| Formula | Space group | Case | Functional | Remark | Result | lab value |
|---|---|---|---|---|---|---|
| 4H-zinc sulfide | - | - | Stillinger-Weber (force field) | - | cell volume per atom 19.7 Å³ per atom | volume 19.81 Å³/atom (4-layer polytype, diffraction) |
| Ti5Cu6Al | #71 | - | optB88-vdW | doubtful: it includes the strain energy of another functional's geometry | ΔEf -0.12 eV per atom | - |
| Ti2Al2C3 | #12 | - | r2SCAN | - | unit cell dimension a 10.26 Å; unit-cell edge length b 3.091 Å; cell parameter along the c axis 5.174 Å; mass per unit volume 3.891 g/cm³; average nearest-neighbor distance ⟨dNN⟩ 2.033 Å; angle β between the conventional lattice vectors a and c 104.9 ° | - |
| UCu2Si2 | P4/nmm | - | MACE-MPA-0 (machine-learned potential) | - | ΔEf -0.25 eV per atom | - |
| Hf3VO8 | #6 | - | PBEsol+DMFT | - | computed bandgap 0.48 eV | - |
| γ-palladium(II) chloride | - | - | optPBE-vdW | - | bulk modulus K 23 GPa | - |
| FeGa2Al6 | #189 | - | PBEsol | - | cell volume per atom 15.4 Å³ per atom | - |
| CaFeSi2 | #63 | at 7.5 GPa | PBEsol | - | cell volume per atom 15.5 Å³ per atom | - |
| MgV2O5 | #63 | at 12 GPa | LAK | - | computed bandgap 1.38 eV | - |
| AlGa3AsSb3 | #156 | +1% biaxial strain in the (0001) plane | r2SCAN | - | electronic density of states near the Fermi level (within about 0.2 eV) 0.029 states/eV per atom; elastic strain energy 2.169 meV per atom; average in-plane stress (tensile positive) 1.290 GPa | - |
| In4PAsSb2 | #115 | - | HSE06 | - | computed bandgap 0.21 eV | - |
| FeCo4Ga3 | #123 | - | SOGGA11 | - | ΔEf -0.20 eV per atom | - |